Simulation summary

[r²SCAN] Sc3Ni6SiB2 (space group R-3m): shear modulus μ = 89 GPa, tensile modulus = 228 GPa
[r²SCAN] CuAl2-type N₂Ti: theoretical energy band gap = 0.00 eV
[r²SCAN] tetragonal BaKLaO₅V (space group P4/n, No. 85): average volume per atom = 15.6 Å3/atom
[GGA-PBE] orthorhombic VWZr (space group Cmcm, No. 63): Fermi-level density of states = 1.10 per eV per atom
[r²SCAN] hexagonal BCoW (space group P6̄2m, No. 189), treated as non-magnetic: heat of formation = -0.26 eV atom⁻¹
[r²SCAN+rVV10] tetragonal CsMn₄Sb₃ (space group P4/mmm, No. 123): D_calc = 5.35 g/cc, E_coh = 3.22 eV atom⁻¹
[r²SCAN] CuCdV2O6 (space group Immm): heat of formation = -1.98 eV atom⁻¹
[r²SCAN] Ho3Au5Sb4 (space group P-43m): heat of formation = -0.61 eV atom⁻¹
[HSE] chalcopyrite CaGeN₂: net spin moment = 0.00 μB/atom
[r²SCAN] hexagonal HgS₂Ta (space group P6₃/mmc, No. 194): D_calc = 8.19 g/cc, E_coh = 4.47 eV atom⁻¹, Fermi-level density of states = 0.54 per eV per atom
[r²SCAN] HfCoC2 (space group P4/nmm): shear modulus μ = 144 GPa, tensile modulus = 368 GPa
[r²SCAN] rhombohedral O₇P₂Si (space group R3̄, No. 148): D_calc = 2.89 g/cc, energy relative to the most stable decomposition products = 7 meV per atom, E_coh = 5.63 eV atom⁻¹ [observed: O7P2Si (AIII, monoclinic, P21/c): density 3.046 g/cm³ (single crystal, X-ray density, X-ray diffraction)]
[r²SCAN] cubic CHf₃MnN₃ (space group Pm3̄m, No. 221) (remark: the magnetic order is undecided): maximum local magnetic moment = 3.93 Bohr magnetons, saturation magnetic polarisation Js = 0.56 T, magnitude of the spin polarization at the Fermi level = 12 %, E(lowest non-FM order) − E(FM) = 1 meV per magnetic atom
[the Hubbard-I limit (on PBEsol, with multiplets scaled to measurement)] PbFCl-type ClEuO: valency of the f-element ion within the Hubbard-I approximation = 3, energy to transfer an electron from the valence band to the f shell (Hubbard-I) = 3.1 eV
[r²SCAN] tetragonal K₄O₅Rh (space group I4, No. 79): maximum local magnetic moment = 1.13 Bohr magnetons, saturation magnetic polarisation Js = 0.00 T, E(lowest non-FM order) − E(FM) = -7 meV per magnetic atom
[r²SCAN+rVV10] ZrBrCl (space group Pnma): heat of formation = -1.75 eV atom⁻¹
[r²SCAN+rVV10] monoclinic GeNa (space group C2/c, No. 15): average volume per atom = 23.8 Å3/atom
[vdW-DF3-opt2] ScSiTe3 (space group R-3): average volume per atom = 29.9 Å3/atom
[PBEsol, harmonic] tetragonal BiCaClO₂ (space group I4mm, No. 107): minimum PBEsol ω_opt at Γ (< 0 if imaginary) = 68 cm-1, highest Γ-point phonon frequency without LO-TO splitting (PBEsol) = 475 cm-1, min ωph(q) over cell-doubling q (PBEsol, < 0 if imaginary) = 20 cm-1, PBEsol frequency of the most unstable phonon mode (negative, or 0 if no mode is unstable) = 0 cm-1, upper edge of the PBEsol phonon spectrum = 590 cm-1, mean vibrational frequency calculated with the PBEsol functional = 244 cm-1
[r²SCAN] monoclinic Cu₂GdO₄ (space group C2/c, No. 15): D_calc = 7.43 g/cc, energy relative to the most stable decomposition products = -66 meV per atom, E_coh = 5.17 eV atom⁻¹
[r²SCAN] tetragonal BiO₈V₂Y (space group I4̄m2, No. 119): r2SCAN high-frequency relative permittivity = 4.66
[r²SCAN+rVV10] RbNaO (space group P4/nmm): bulk modulus B0 = 43 GPa
[r²SCAN] orthorhombic Cu₄RbSe₄ (space group Cmmm, No. 65): net spin moment = 0.00 μB/atom
[DD-RSH-CAM with spin-orbit coupling] cubic BaF₂ (space group Fm3̄m, No. 225): theoretical Eg^dir − Eg (DD-RSH-CAM) = 0.10 eV